DFT results

In3Te [Imma]
functional: r2SCAN+rVV10
ρ: 6.90 g/cm³
energy relative to competing phases: 54 meV/atom
E_coh per atom: 2.78 eV per atom
electronic density of states at the Fermi level N(E_F): 0.36 per eV per atom

BaInIO6 [P312, No. 149]
functional: DFT-r2SCAN
ρ: 5.44 g/cm³
energy relative to competing phases: -43 meV/atom
E_coh per atom: 4.06 eV per atom

GaSiO3 [C2/c, No. 15]
functional: r2SCAN+rVV10, averaged at 300 K
⟨m_h*⟩: 3.48 m₀

CsBeAsO4 (100) surface [Pna2_1, No. 33]
functional: DFT-r2SCAN
surface energy γ: 0.44 J m⁻²

RbIn [R-3m]
functional: DFT-r2SCAN
calculated band gap: 0.00 eV

wurtzite-stannite Cu2CdGeS4 [Pmn21]
functional: DFT-HSE06
lowest formation energy of an A_B + B_A antisite defect pair: 0.37 eV

AlTe [P63/mmc], (0001) surface
functional: r2SCAN+rVV10
IP: 5.23 eV

intermetallic NbMo [Pm-3m, No. 221], treated as non-magnetic
functional: DFT-r2SCAN
formation energy: -0.13 eV per atom

Mg2Ta2O7 [P21/c]
functional: DFT-r2SCAN
shear modulus: 42 GPa
tensile modulus: 108 GPa

silver scandium selenide AgScSe2 [P-3m1, No. 164]
functional: DD-RSH-CAM with spin-orbit coupling
calculated band gap: 1.52 eV

strontium magnesium vanadium oxide SrMg2V2O8 [I4_1cd, No. 110], neutral oxygen vacancy (Vac_O), O-rich regime
functional: DFT-r2SCAN
formation energy E_f: 5.30 eV

intermetallic ThMn3Al2 [P6/mmm, No. 191]
functional: DFT-r2SCAN
total magnetic moment per atom: 0.00 μB/atom

La3SbI3 (100) surface [I4_132, No. 214]
functional: DFT-r2SCAN
surface energy γ: 0.34 J m⁻²

lead magnesium mercury sulfide PbMg18Hg17S36 [C2, No. 5]
functional: DFT-r2SCAN
formation energy: -0.92 eV per atom

Sc2GeTe4 [C2/m, No. 12]
functional: DFT-r2SCAN
formation energy: -0.99 eV per atom

magnesium beryllium tin telluride Mg8Be7SnTe16 [P1, No. 1], treated as non-magnetic
functional: HSEsol
ρ: 4.50 g/cm³

magnesium iron gallium oxide MgFeGaO4 [P4_122, No. 91]
functional: DFT-r2SCAN
ρ: 4.92 g/cm³
energy relative to competing phases: 27 meV/atom
E_coh per atom: 5.13 eV per atom

erbium cobalt carbide ErCoC2 [Amm2, No. 38], (111) facet, treated as non-magnetic
functional: DFT-r2SCAN
surface energy γ: 1.75 J m⁻²

scandium(III) telluride (Sc2Te3) [P3m1, No. 156]
functional: DFT-HSE06
calculated band gap: 0.99 eV

potassium silver niobium sulfide K2AgNbS4 [Fddd, No. 70]
functional: r2SCAN+rVV10
formation energy: -1.16 eV per atom

clinopyroxene zinc metasilicate
functional: a hybrid's calculation of manganese's light (HSE06 ΔSCF on r2SCAN+U's structure, scaled to measurement)
luminescence energy of divalent manganese: 1.839 eV

platinum telluride Pt8Te [I4/mmm, No. 139]
functional: DFT-r2SCAN
formation energy: 0.03 eV per atom

CaBi2Se2F4 [I4/mmm, No. 139]
functional: DFT-r2SCAN
total magnetic moment per atom: 0.00 μB/atom

intermetallic Fe5Ir7 (201) surface [Cmmm, No. 65]
functional: RPBE
DFT-RPBE adsorption energy E_ads of H: -0.48 eV
DFT-RPBE adsorption energy E_ads of O: 0.02 eV
DFT-RPBE ΔΔE_ads(H − O): -0.50 eV

CuAl2-type Zr2Ni (332) surface, treated as non-magnetic
functional: DFT-r2SCAN
surface energy γ: 1.92 J m⁻²

molybdenum zinc nitride Mo3Zn2N [P4_132, No. 213]
functional: DFT-r2SCAN
formation energy: -0.20 eV per atom

zirconium ruthenium oxide Zr6RuO [P-1, No. 2], (1-12) facet
functional: DFT-r2SCAN
surface energy γ: 1.73 J m⁻²

CoMoC2O4N2H8 [P2_1/c, No. 14]
functional: DFT-r2SCAN
cell volume per atom: 9.7 Å³/atom
measured: volume = 9.64 Å³/atom (293 K, diffraction)

Li4Sn2Si3O12 [R-3c]
functional: DFT-r2SCAN
cell volume per atom: 11.5 Å³/atom

Mg2TeSe [R3m], Si on Te's site
functional: the study of a defect (r2SCAN+rVV10, against HSE06's band edges)
defect formation energy at mid-gap under the most favorable growth conditions: 2.53 eV

mercury cadmium titanium oxide Hg8Cd7TiO16 [C2/m, No. 12], (120) facet
functional: DFT-r2SCAN
IP: 4.57 eV

Ca2Ni6SiC [R-3m, No. 166]
functional: DFT-r2SCAN
ρ: 5.77 g/cm³
energy relative to competing phases: 18 meV/atom
E_coh per atom: 4.74 eV per atom
electronic density of states at the Fermi level N(E_F): 0.41 per eV per atom